Crystal  Symmetry  System  Method  Remark  Result  expt.
SrMg6Al2  P4/mmm, no. 123  Vac_{Al}^{0} center, 72-atom supercell, elemental reference states  OFR2  doubtful: it includes the strain energy of another functional's geometry  defect formation energy 0.75 eV  -
Cs2SrSn2Se4  C2/m, no. 12  Sn_{Se}^{0} center (7-fold site), supercell size: 27 atoms  DFT-HSE06  -  largest displacement of a host atom 0.183 Å  -
CuGe2P3  Imm2, no. 44  O_{i}^{0} center, supercell size: 30 atoms  DFT-HSE06  -  density of states within about 0.4 eV of the Fermi energy 0.027 states/eV per atom  -
BaZnAl2 (11-20)  R-3m, no. 166  d_slab = 4.3 Å  DFT-r2SCAN  -  mean nearest-neighbor separation 2.832 Å; extent of the slab's atomic coordinates along the surface normal 2.492 Å; shortest nearest-neighbor distance 2.553 Å  -
Cr2Pt6B  -  (111) film, about 14 Å thick (on the ordered crystal's own axes), with V for the outermost Cr  DFT-r2SCAN  -  theoretical E_gap 0.00 eV  -
Rh4CuAl5 (110)  P4/mmm, no. 123  d_slab = 8.4 Å  SevenNet-0 (machine-learned potential)  -  γ_surf 1.52 J/m²  -
minium (Pb3O4)  -  Ca_{Pb} center (3-fold site), substitution level 1/12  DFT-PBEsol  -  ΔE_sub -3.26 eV  -
Cd3Zn2S2Te3  R3m  (11-20) surface, 4.3 Å film  DFT (LDA)  -  CBM depth below vacuum 3.58 eV  -
V3W5  Im-3m, no. 229  Hf_{V} center, substitution level 1/12  DFT-PBEsol  -  density of states within about 0.4 eV of the Fermi energy 0.660 states/eV per atom  -
Ge5Si7  P-4m2  Sn substituting for Si (site 1 of 4), 1 in 28  rev-vdW-DF2  doubtful: it includes the strain energy of another functional's geometry  ΔE_sub 0.35 eV  -
Hg2SiS4 (101)  I-42m, no. 121  d_slab = 15.1 Å  DFT (LDA)  -  VBM depth below vacuum 6.36 eV  -
MoAl5  P6322, no. 182  Li_{Al} center (site 2 of 3), 10% Li-doped  AM05  -  density of states within about 0.4 eV of the Fermi energy 0.508 states/eV per atom  -
TaNi4P2 (001)  P42/mnm, no. 136  d_slab = 7.0 Å  DFT-HSE06  -  WF 4.83 eV  -
CoGe2  C2/m, no. 12  -  HISS  -  theoretical E_gap 0.00 eV  CoGe2 (phase not stated): band gap 0 eV (metallic, no gap)
A15 Cr3Pt  Pm-3n  -  DFT-PBEsol  -  volume per atom 12.3 Å³ per atom  volume 13.03 Å³/atom (diffraction)
TaBSe  R-3m, no. 166  2D slab, layer number N = 1  HSEsol  -  theoretical E_gap 0.00 eV  -
SnCoGe  F-43m, no. 216  -  rMS-RPBEl  -  density of states within about 0.2 eV of the Fermi energy 0.517 states/eV per atom; average electron speed at the Fermi level 5.778 10⁵ m/s  -
Ti2Si5C7  R3m, no. 160  P_{Si} center (site 2 of 5), 5% P-doped  DFT-HSE06  doubtful: the k-mesh, or the interpolation on it, may be too coarse  theoretical widest gap in the density of states around E_F 1.560 eV  -
BaBePH (11-20)  P3m1, no. 156  d_slab = 13.9 Å  DFT-PBEsol  -  theoretical E_gap 1.35 eV  -
ScBi2Se2S2Cl  Cm, no. 8  -  DFT-PBEsol  -  theoretical E_gap 1.26 eV  -
Pb3Sn2S3Se2 (110)  I4mm, no. 107  d_slab = 8.9 Å  GAM  -  VBM depth below vacuum 4.14 eV  -
LiMnF4 (010)  P21/c, no. 14  d_slab = 11.6 Å  LDA+U  -  magnetic moment 0.67 Bohr magnetons per atom  -
Rh4InSe8  I-4m2  -  HISS  -  density of states within about 0.4 eV of the Fermi energy 0.439 states/eV per atom  -
V4MnMo3  Im-3m, no. 229  -  rMS-RPBEl  -  theoretical E_gap 0.00 eV  -